r2SCAN+rVV10, from the elastic constants run on BaIn2S6Si (space group P1, No. 1) finished: longitudinal elastic wave velocity of the polycrystalline aggregate = 3.81 km/s, S-wave velocity VS of the polycrystalline aggregate = 1.98 km/s, Debye temperature (TD) derived from the elastic tensor = 221 K
r2SCAN, from the elastic constants run on TiP2 (titanium diphosphide) (space group Pnma, No. 62) finished: longitudinal elastic wave velocity of the polycrystalline aggregate = 7.86 km/s, S-wave velocity VS of the polycrystalline aggregate = 4.73 km/s, Debye temperature (TD) derived from the elastic tensor = 641 K
r2SCAN, from the elastic constants run on ThNiPN (space group P4/nmm) finished: longitudinal elastic wave velocity of the polycrystalline aggregate = 4.68 km/s, S-wave velocity VS of the polycrystalline aggregate = 2.53 km/s, Debye temperature (TD) derived from the elastic tensor = 323 K
r2SCAN, from the elastic constants run on Cu2ZnGeSe4 (copper zinc germanium selenide) (space group I-4, No. 82) finished: longitudinal elastic wave velocity of the polycrystalline aggregate = 4.43 km/s, S-wave velocity VS of the polycrystalline aggregate = 2.35 km/s, Debye temperature (TD) derived from the elastic tensor = 277 K [observed: Cu2ZnGeSe4 (I-42m): Debye temperature = 260 K (polycrystal, from elastic constants, from ultrasonic pulse-echo speeds of sound)]
r2SCAN, from the elastic constants run on Zr3Pd2CuGa3 intermetallic (space group P-62m, No. 189) finished: longitudinal elastic wave velocity of the polycrystalline aggregate = 4.98 km/s, S-wave velocity VS of the polycrystalline aggregate = 2.35 km/s, Debye temperature (TD) derived from the elastic tensor = 316 K
r2SCAN+rVV10, from the elastic constants run on Li4EuSb2 (lithium europium antimonide) (space group R-3m, No. 166) finished: longitudinal elastic wave velocity of the polycrystalline aggregate = 4.00 km/s, S-wave velocity VS of the polycrystalline aggregate = 2.55 km/s, Debye temperature (TD) derived from the elastic tensor = 294 K
r2SCAN, from the elastic constants run on BiBr4O4Y3 (space group P4mm, No. 99) finished: longitudinal elastic wave velocity of the polycrystalline aggregate = 3.30 km/s, S-wave velocity VS of the polycrystalline aggregate = 2.01 km/s, Debye temperature (TD) derived from the elastic tensor = 205 K
r2SCAN, from the elastic constants run on CaBi2 (space group Cmcm) finished: longitudinal elastic wave velocity of the polycrystalline aggregate = 2.75 km/s, S-wave velocity VS of the polycrystalline aggregate = 1.46 km/s, Debye temperature (TD) derived from the elastic tensor = 152 K [observed: Debye temperature = 157 K (orthorhombic ZrSi2 type, single crystal, calorimetric, low-temperature specific heat in 500 Oe)]
PBE, from the elastic constants run on Ta3Re2Ir (space group P-3m1) finished: longitudinal elastic wave velocity of the polycrystalline aggregate = 4.58 km/s, S-wave velocity VS of the polycrystalline aggregate = 2.17 km/s, Debye temperature (TD) derived from the elastic tensor = 284 K
r2SCAN, from the elastic constants run on UIr2Si2 (uranium iridium silicide) (space group I4/mmm, No. 139) finished: longitudinal elastic wave velocity of the polycrystalline aggregate = 5.03 km/s, S-wave velocity VS of the polycrystalline aggregate = 2.96 km/s, Debye temperature (TD) derived from the elastic tensor = 382 K
r2SCAN, from the elastic constants run on AsBe2Eu2P (space group P-6m2, No. 187) finished: longitudinal elastic wave velocity of the polycrystalline aggregate = 4.97 km/s, S-wave velocity VS of the polycrystalline aggregate = 3.15 km/s, Debye temperature (TD) derived from the elastic tensor = 387 K
r2SCAN, from the elastic constants run on PdF2 (palladium(II) fluoride) (space group P-31m, No. 162) finished: longitudinal elastic wave velocity of the polycrystalline aggregate = 4.57 km/s, S-wave velocity VS of the polycrystalline aggregate = 2.02 km/s, Debye temperature (TD) derived from the elastic tensor = 278 K
r2SCAN, from the elastic constants run on Tl4Hg3O4 (thallium mercury oxide) (space group P2/m, No. 10) finished: longitudinal elastic wave velocity of the polycrystalline aggregate = 1.90 km/s, S-wave velocity VS of the polycrystalline aggregate = 1.01 km/s, Debye temperature (TD) derived from the elastic tensor = 110 K
r2SCAN, from the elastic constants run on AgScTi2Te6 (silver scandium titanium telluride) (space group P-31m, No. 162) finished: longitudinal elastic wave velocity of the polycrystalline aggregate = 3.22 km/s, S-wave velocity VS of the polycrystalline aggregate = 1.74 km/s, Debye temperature (TD) derived from the elastic tensor = 188 K
r2SCAN+rVV10, from the elastic constants run on At4RaSr (space group Pm, No. 6) finished: longitudinal elastic wave velocity of the polycrystalline aggregate = 2.00 km/s, S-wave velocity VS of the polycrystalline aggregate = 1.03 km/s, Debye temperature (TD) derived from the elastic tensor = 93 K
r2SCAN, from the elastic constants run on chalcopyrite CuGaSe2 (space group I-42d) finished: longitudinal elastic wave velocity of the polycrystalline aggregate = 4.51 km/s, S-wave velocity VS of the polycrystalline aggregate = 2.41 km/s, Debye temperature (TD) derived from the elastic tensor = 284 K [observed: Debye temperature = 275 K (chalcopyrite)]
PBE, from the elastic constants run on Ca2Pd2Zn intermetallic (space group Immm, No. 71) finished: longitudinal elastic wave velocity of the polycrystalline aggregate = 4.25 km/s, S-wave velocity VS of the polycrystalline aggregate = 2.23 km/s, Debye temperature (TD) derived from the elastic tensor = 264 K
r2SCAN, from the elastic constants run on NpO2 (space group Fm-3m) finished: longitudinal elastic wave velocity of the polycrystalline aggregate = 5.23 km/s, S-wave velocity VS of the polycrystalline aggregate = 2.50 km/s, Debye temperature (TD) derived from the elastic tensor = 341 K
PBEsol, from the elastic constants run on CsPd2Hg3 intermetallic (space group P6/mmm, No. 191) finished: longitudinal elastic wave velocity of the polycrystalline aggregate = 2.70 km/s, S-wave velocity VS of the polycrystalline aggregate = 1.27 km/s, Debye temperature (TD) derived from the elastic tensor = 136 K
r2SCAN+rVV10, from the elastic constants run on NaAgIn2Te4 (space group I-4) finished: longitudinal elastic wave velocity of the polycrystalline aggregate = 2.94 km/s, S-wave velocity VS of the polycrystalline aggregate = 1.24 km/s, Debye temperature (TD) derived from the elastic tensor = 126 K
r2SCAN+rVV10, from the elastic constants run on KInTe2 (potassium indium telluride) (space group I4/mcm, No. 140) finished: longitudinal elastic wave velocity of the polycrystalline aggregate = 2.84 km/s, S-wave velocity VS of the polycrystalline aggregate = 1.67 km/s, Debye temperature (TD) derived from the elastic tensor = 169 K
r2SCAN, from the elastic constants run on Ra2AcBiO6 (radium actinium bismuth oxide) (space group C2/m, No. 12) finished: longitudinal elastic wave velocity of the polycrystalline aggregate = 4.18 km/s, S-wave velocity VS of the polycrystalline aggregate = 2.03 km/s, Debye temperature (TD) derived from the elastic tensor = 255 K
r2SCAN+rVV10, from the elastic constants run on ZnBe2N2 (zinc beryllium nitride) (space group I4/mmm, No. 139) finished: longitudinal elastic wave velocity of the polycrystalline aggregate = 7.34 km/s, S-wave velocity VS of the polycrystalline aggregate = 3.19 km/s, Debye temperature (TD) derived from the elastic tensor = 303 K
PBEsol, from the elastic constants run on HfTaGaC (space group R3m) finished: longitudinal elastic wave velocity of the polycrystalline aggregate = 4.99 km/s, S-wave velocity VS of the polycrystalline aggregate = 2.81 km/s, Debye temperature (TD) derived from the elastic tensor = 374 K
r2SCAN, from the elastic constants run on CaIr4Zn2Ge2 (calcium iridium zinc germanide) (space group I4/mmm, No. 139) finished: longitudinal elastic wave velocity of the polycrystalline aggregate = 4.65 km/s, S-wave velocity VS of the polycrystalline aggregate = 2.53 km/s, Debye temperature (TD) derived from the elastic tensor = 334 K
r2SCAN, from the elastic constants run on Li5CaYbBi3 intermetallic (space group I4mm, No. 107) finished: longitudinal elastic wave velocity of the polycrystalline aggregate = 3.29 km/s, S-wave velocity VS of the polycrystalline aggregate = 2.03 km/s, Debye temperature (TD) derived from the elastic tensor = 231 K
PBEsol, from the elastic constants run on TiNiP (titanium nickel phosphide) (space group Pnma, No. 62) finished: longitudinal elastic wave velocity of the polycrystalline aggregate = 7.56 km/s, S-wave velocity VS of the polycrystalline aggregate = 4.20 km/s, Debye temperature (TD) derived from the elastic tensor = 606 K
PBE, from the elastic constants run on EuPd3Si2 (europium palladium silicide) (space group P6/mmm, No. 191) finished: longitudinal elastic wave velocity of the polycrystalline aggregate = 4.68 km/s, S-wave velocity VS of the polycrystalline aggregate = 2.36 km/s, Debye temperature (TD) derived from the elastic tensor = 301 K
r2SCAN+rVV10, from the elastic constants run on NaCuS (sodium copper sulfide) (space group P4/nmm, No. 129) finished: longitudinal elastic wave velocity of the polycrystalline aggregate = 4.96 km/s, S-wave velocity VS of the polycrystalline aggregate = 2.75 km/s, Debye temperature (TD) derived from the elastic tensor = 358 K
r2SCAN, from the elastic constants run on B2GeMgO6 (space group R-3, No. 148) finished: longitudinal elastic wave velocity of the polycrystalline aggregate = 8.71 km/s, S-wave velocity VS of the polycrystalline aggregate = 5.12 km/s, Debye temperature (TD) derived from the elastic tensor = 804 K
PBEsol, from the elastic constants run on ScZrN2 (scandium zirconium nitride) (space group P4/mmm, No. 123) finished: longitudinal elastic wave velocity of the polycrystalline aggregate = 9.03 km/s, S-wave velocity VS of the polycrystalline aggregate = 5.50 km/s, Debye temperature (TD) derived from the elastic tensor = 802 K